Computed values

- monoclinic HfZr₂TiO₈ (space group Pm): PBEsol (remark: doubtful) electron effective mass 2.95 m_e
- Li3As (space group P6/mmm): PBE (remark: doubtful) static dielectric constant κ 8
- cubic titanium (space group Fm-3m): PW91 volume per atom 17 Å^3/atom; vs lab value: Ti (P63/mmc): volume = 17.66 Å³/atom (diffraction)
- Cs2SnPbCl6 (space group P4/mmm), +1% biaxial strain in the (001) plane: PET-MAD-S 1.6+D3(BJ) (machine-learned potential) total energy per atom referenced to zero strain 1.294 meV per atom, ⟨σ_∥⟩ (tension positive) 0.575 GPa